DFT results

We ran r2SCAN on KScTe2 (space group Cmcm) and found that its V/N is 33 A^3/atom.

We ran r2SCAN on SnGe6SeS4Te2 (space group Imm2) and found that its V/N is 24 A^3/atom.

When DyIn5PdY2 (space group Amm2) is calculated with r2SCAN, the V/N is 24 A^3/atom.

When Ge3Pd3RuSi (space group Pm) is calculated with r2SCAN, the V/N is 15 A^3/atom.

We ran SOGGA on Mg4La2PdPt (space group Amm2) and found that its V/N is 23 A^3/atom.

We ran HSE06 on F8Fe2Mn (space group I-42m) (remark: not the ground state) and found that its V/N is 12 A^3/atom.

We ran MACE-MPA-0+D3(BJ) (machine-learned potential) on Be2HgSe3TeZn (space group Cm) and found that its V/N is 22 A^3/atom.

When La5Ag4Cu (space group P4/mmm) is calculated with PBEsol, the V/N is 26 A^3/atom.

We ran r2SCAN on Al3Hf3Pd2Rh (space group P-62m) and found that its V/N is 17 A^3/atom.

We ran r2SCAN on AgAuIn2Sn2 (space group P-4m2) and found that its V/N is 25 A^3/atom.

When Co4Fe2Mn2Pd (space group C2/m) is calculated with PET-OMat-S (machine-learned potential), the V/N is 12 A^3/atom.

When Sc2Se (space group I4/mmm) is calculated with r2SCAN, the V/N is 19 A^3/atom.

We ran rev-vdW-DF2 on As3SbSe8 (space group Cm) and found that its V/N is 25 A^3/atom.

We ran PBEsol on Mo4NiW (space group P-1) and found that its V/N is 15 A^3/atom.

When GaNbO4 (space group Pnc2) is calculated with SevenNet-l3i5 (machine-learned potential), the V/N is 11 A^3/atom. Experiment gives GaNbO4 (C2) a volume of 12.59 Å³/atom (diffraction).

When Co3CuMo4Nb4Ti4 (space group P-43m) is calculated with PBEsol, the V/N is 15 A^3/atom.

We ran r2SCAN+D3(BJ) on Al2S3 (space group Cmc2_1) and found that its V/N is 19 A^3/atom.

We ran PBEsol on ScVP2O8 (space group C2/m) and found that its V/N is 11 A^3/atom.

When Ag2GeS4Si (space group Pmn2_1) is calculated with PET-OMAD-S (machine-learned potential), the V/N is 21 A^3/atom.

We ran EAM (force field) on Ag7Cu4PdTa4 (space group I4mm) (remark: doubtful: it relaxed to a cell whose proportions differ from the given one's by over 8%) and found that its V/N is 16 A^3/atom.

When Co3Si (space group I4/mmm) is calculated with PBEsol, the V/N is 10 A^3/atom.

When Cu2HfIn (space group Fm-3m) is calculated with PET-OMAD-S (machine-learned potential), the V/N is 16 A^3/atom.

When Co3CuAl4 (space group P2/m) is calculated with PBEsol, the V/N is 12 A^3/atom.

We ran PET-OMat-S (machine-learned potential) on Mg3La3IrPd2 (space group P-62m) and found that its V/N is 24 A^3/atom.

We ran r2SCAN on Ag2Au3Zn2 (space group C2/m) and found that its V/N is 16 A^3/atom.

When CdI2 (space group P-3m1) is calculated with r2SCAN+D3(BJ), the V/N is 36 A^3/atom. In experiments on CdI2 (P3m1), the volume is 35.47 Å³/atom (diffraction).

When Ag5Ga4 (space group I4/mmm) is calculated with PBEsol, the V/N is 17 A^3/atom.

When NTi5Zr (space group Cm) is calculated with BEEF-vdW, the V/N is 16 A^3/atom.

When hcp Ru (space group P6_3/mmc) is calculated with EAM (force field), the V/N is 14 A^3/atom. When Ru (P63/mmc) is measured, the volume is 13.55 Å³/atom (diffraction).

We ran r2SCAN+rVV10 on HfO8RuW2 (space group Cmm2) and found that its V/N is 11 A^3/atom.

We ran MACE-MPA-0 (machine-learned potential) on RuTaTi4 (space group C2/m) and found that its V/N is 16 A^3/atom.

We ran r2SCAN on NaS (space group I4/mmm) and found that its V/N is 29 A^3/atom. In experiments on NaS (R-3m), the volume is 26.23 Å³/atom (diffraction).